DFT results

According to r2SCAN+rVV10, CsMo3Te3 (P63/m) has a mean atomic volume of 29.2 A^3/atom.
Experimentally, Mo15Se19 (R-3c) has a volume of 22.53 Å³/atom (diffraction). At the r2SCAN level, Mo15Se19 (P63/m) shows a mean atomic volume of 23.3 A^3/atom.
Measurements on V2NiO6 (P-1) find a volume of 10.88 Å³/atom (diffraction). At the r2SCAN+U+rVV10 level, triclinic V2NiO6 shows a mean atomic volume of 10.7 A^3/atom.
At the r2SCAN level, YV3O9 (C2221) shows a mean atomic volume of 14.6 A^3/atom.
At the HSEsol level, chalcopyrite AlLiTe2 shows a mean atomic volume of 29.2 A^3/atom.
According to r2SCAN, InPt2Ac (P6_3/mmc, No. 194) has a mean atomic volume of 23.8 A^3/atom.
Measurements on CuLaSe2 (P21/c) find a volume of 23.06 Å³/atom (diffraction). According to r2SCAN, CuLaSe2 (P3m1, No. 156) has a mean atomic volume of 25.6 A^3/atom.
Experiment gives WHgO4 (C2/c) a volume of 13.47 Å³/atom (295 K, diffraction). According to r2SCAN, WHgO4 (C2/c, No. 15) has a mean atomic volume of 13.7 A^3/atom.
According to r2SCAN, Cu16CaBa15O24 (Cm, No. 8) has a mean atomic volume of 20.8 A^3/atom.
Measurements on In2O3 (Ia-3) find a volume of 12.94 Å³/atom (diffraction). According to r2SCANh, bixbyite In2O3 (Ia-3) has a mean atomic volume of 13.0 A^3/atom.
When TlSr (Pm-3m) is measured, the volume is 32.58 Å³/atom (diffraction). According to r2SCAN+rVV10, TlSr (Pm-3m, No. 221) has a mean atomic volume of 32.8 A^3/atom.
According to r2SCAN, defect chalcopyrite Al2CdTe4 (I-4, No. 82) has a mean atomic volume of 33.1 A^3/atom.
According to r2SCAN, inverse spinel SnZn2O4 (P4_122, No. 91) has a mean atomic volume of 11.6 A^3/atom.
At the r2SCAN level, Rb2Te3O7 (P-1) shows a mean atomic volume of 19.4 A^3/atom.
According to HSE06+D3, Mo2SeS3 (P3m1) has a mean atomic volume of 17.1 A^3/atom.
According to r2SCAN+rVV10, VSe5 (P-1, No. 2) has a mean atomic volume of 23.3 A^3/atom.